First-principles data

Ca2CuO2Cl2 (I4/mmm), (100) surface, 9.6 Å film
functional: HSEsol
remark: doubtful
work function Φ: 4.69 eV

M'-O₄TaY (P2/c), sodium-for-tantalum substitution (NaTa), doped with 25% sodium
functional: r2SCAN
calculated largest eigenvalue gap in the neighborhood of the Fermi level: 3.077 eV
calculated energy separation between the highest filled and lowest empty states: 0.922 eV
experiment: O4TaY (P2/c): optical gap = 5.1 eV (at an unstated temperature, from absorption and luminescence, on a powder)

SnPt2S6 (C2/m)
functional: LDA
calculated band gap: 1.10 eV

L12 Fe₃Pt (Pm3̄m), arsenic-for-iron substitution (AsFe), substituted fraction x = 1/24
functional: HSE06
remark: doubtful: the cells may differ in a second way, such as a distortion that only some of them made, so their differences needn't come from the stated change
ΔE_sub: -1.44 eV

6H-ZnS (P63mc)
functional: HSE06
calculated largest eigenvalue gap in the neighborhood of the Fermi level: 3.425 eV
calculated energy separation between the highest filled and lowest empty states: 3.425 eV
experiment: band gap = 3.84 eV (6H)

SrIrZnSn (R3m), Sb substituting for Sn, 1 in 8
functional: PBEsol
electronic density of states near the Fermi level (within about 0.4 eV): 0.443 states/eV per atom

Li2O (Fm-3m), Pd substituting for Li, 1 in 32
functional: PBEsol
calculated largest eigenvalue gap in the neighborhood of the Fermi level: 2.845 eV
calculated energy separation between the highest filled and lowest empty states: 0.000 eV
experiment: undoped Li2O (Fm-3m): band gap = 8.0 eV

AuCu2Zn (I4/mmm)
functional: r2SCAN-L
remark: doubtful: it includes the strain energy of another functional's geometry
formation energy: -0.08 eV atom⁻¹

Al₂Cu₉Ga (P4/mmm), lead-for-aluminum substitution (PbAl), substituted fraction x = 1/8
functional: optPBE-vdW
electronic density of states near the Fermi level (within about 0.4 eV): 0.286 states/eV per atom

C₅GeSi₄Sn₂ (P2), neutral carbon monovacancy (VC) (site 2 of 3), 48-atom supercell, referenced to the pure elements
functional: r2SCAN
formation energy: 1.50 eV

Ag₃F₆K (Cmmm)
functional: PET-MAD-S 1.6 (machine-learned potential)
formation energy: -1.63 eV atom⁻¹

ZrRuAu2 (P4/mmm), neutral Zr vacancy, 32-atom cell, from the pure elements
functional: PET-MAD-S 1.6 (machine-learned potential)
formation energy: 3.63 eV